DFT-LDA gives BC8 Si a volume of 17.8 Å³/atom. Experiment gives Si (Ia-3) a volume of 18.26 Å³/atom (diffraction).
GGA-PBEsol predicts that PbCaTi2O6 [P4/mmm, No. 123] (at 4.5 GPa) has a volume of 11.4 Å³/atom.
GFN1-xTB (tight binding) gives SnSi2Ge3 [Cm] (Cm order with 50% unlike pairs) a volume of 24.5 Å³/atom.
DFT-LDA gives CdCoO2 [R3m, No. 160] (remark: not the ground state) a volume of 12.9 Å³/atom.
GGA-PBE gives GeHf5N8 [I-4, No. 82] a volume of 14.7 Å³/atom.
MACE-MPA-0+D3(BJ) (machine-learned potential) gives Li2HfTeO6 [R3, No. 146] a volume of 10.8 Å³/atom.
CHGNet 0.3.0 (machine-learned potential) predicts that Heusler MnPd2Ge [Fm-3m, No. 225] (-1.5% biaxial strain in the (001) plane) has a volume of 15.3 Å³/atom.
GGA-PBEsol gives γ-Y2Si2O7 (-2.25% biaxial strain in the (001) plane) a volume of 12.5 Å³/atom. As measured, unstrained Y2Si2O7 (C2/m) has a volume of 12.92 Å³/atom (280 K, diffraction).
PET-OMAD-S (machine-learned potential) predicts that HfZrO4 [P-4m2] (+1.6% biaxial strain in the (110) plane) has a volume of 11.3 Å³/atom.
r²SCAN gives WMo [Cmmm, No. 65] a volume of 15.8 Å³/atom.
DFT-LDA predicts that Ge2CSe6 [C222, No. 21] (at 3 GPa) has a volume of 27.6 Å³/atom.
PET-OMAD-S (machine-learned potential) gives Sc2Pt3Si2 [Pbam, No. 55] (+0.75% biaxial strain in the (010) plane) a volume of 15.9 Å³/atom. Experiment gives unstrained Sc2Pt3Si2 (Pbam) a volume of 15.87 Å³/atom (298 K, diffraction).
PET-MAD-S 1.6 (machine-learned potential) predicts that TaNbC2 [P-3m1] has a volume of 11.2 Å³/atom.
GGA-PBEsol predicts that MgZn2O3 [P6_3mc, No. 186] has a volume of 11.9 Å³/atom.
CHGNet 0.3.0 (machine-learned potential) gives Y2Cr2O3S3 [P-4m2] a volume of 17.4 Å³/atom.
GGA-PBEsol predicts that FeCoPtPd [Pmmm, No. 47] has a volume of 13.0 Å³/atom.
PBE+U gives Gd2Pd2Sn [P4/mbm, No. 127] a volume of 22.9 Å³/atom.
SevenNet-0 (machine-learned potential) predicts that Mn3Ir [P6_3/mmc, No. 194] has a volume of 11.8 Å³/atom.
GGA-PBE gives Ca2LaTaO6 [I4/m, No. 87] a volume of 14.8 Å³/atom.
GGA-PBE gives zincblende GaN (+2.4% biaxial strain in the (110) plane) a volume of 12.3 Å³/atom. Measurements on unstrained GaN (P63mc) find a volume of 11.52 Å³/atom (diffraction).
DFT-LDA predicts that SnSb2Se2Te2 [R3m] has a volume of 28.2 Å³/atom.
DFT-LDA predicts that Bi2Sb4Se2Te7 [C2/m, No. 12] has a volume of 30.8 Å³/atom.
PET-OMat-S (machine-learned potential) gives Ge3Si3N8 [P-6, No. 174] (-3% biaxial strain in the (0001) plane) a volume of 11.1 Å³/atom.
GGA-PBE predicts that Pb5SSe4 [I4/mmm, No. 139] (-1.5% biaxial strain in the (110) plane) has a volume of 29.0 Å³/atom.
r²SCAN gives HgZnSTe [P3m1] a volume of 27.1 Å³/atom.
GGA-PBEsol predicts that CaHg2As2 [I4/mmm] has a volume of 24.8 Å³/atom.
GGA-PBEsol predicts that GeSi7 [P-43m, No. 215] has a volume of 20.4 Å³/atom.
MACE-MPA-0 (machine-learned potential) predicts that Ti2W2RuCu3 [I4mm] has a volume of 14.4 Å³/atom.
vdW-DF-cx predicts that PdPt3Ge2Si2 [Pm] has a volume of 15.9 Å³/atom.
DFT-LDA gives zinc-blende ZnS [F-43m] a volume of 18.9 Å³/atom. As measured, it has a volume of 20.51 Å³/atom (diffraction).
rigid-ion Morse (force field) gives BaZr2O5 [C2/m] a volume of 15.3 Å³/atom.
GGA-PBE predicts that In2YAlN4 [P3m1, No. 156] has a volume of 15.3 Å³/atom.